First-principles data

PbBi3 (space group #8) by revPBE => density of states within about 0.2 eV of the Fermi level 0.657 states/eV per atom
WMo2Re2S10, sheet, +1.2% biaxial strain in its plane by AM05 => calculated band gap 0.42 eV
Co5VSc2B2 (space group #127) by GGA-PBE => net moment 0.00 μB per atom
SbNbTe4 (space group #74) by GGA-PBEsol => calculated band gap 0.00 eV
wurtzite ZnTe (space group #186) by GGA-PBEsol (remark: doubtful) => static permittivity 11.0 [experiment: ZnTe (zincblende, F-43m): static permittivity = 10.4]
CoLi2Cl4 (space group #65) by r²SCAN => net moment 0.43 μB per atom [experiment: saturation moment per atom = 0.34 μB (powder, in a saturating field, 2.5 K, SQUID magnetisation at 70 kOe)]
NbTiSe3Te (space group P3m1), +1.5% biaxial strain in the (0001) plane, other dimensions held by r²SCAN (remark: doubtful: the average over energy may be far from the value at the Fermi level itself, and can even change the other way) => density of states within about 0.2 eV of the Fermi level 0.871 states/eV per atom
Hg5CoO6 (space group #156) by DFT-LDA => density of states within about 0.4 eV of the Fermi level 0.353 states/eV per atom, spin polarisation near the Fermi level -67.59 %, largest spin moment on one atom 2.395 μB
ordered ZnTe0.75S0.25 (space group #8) by DFT-LDA => energy of formation -0.50 eV per atom
CuPbO2 (space group P4mm) by r2SCAN+rVV10 (remark: doubtful: it includes the strain energy of another functional's geometry) => energy of formation -0.98 eV per atom
ThSbS (space group #129) by r²SCAN => density 8.464 g/cm³, mean distance to the nearest neighbour 2.899 Å, lattice constant a 4.200 Å, lattice constant c 8.585 Å, mean distance from the S site to its 5 nearest neighbours 2.999 Å
CrSi (space group #194), no spin by GGA-PBEsol (remark: doubtful: it includes the strain energy of another functional's geometry) => energy relative to the ferromagnetic start 7.44 meV per Cr atom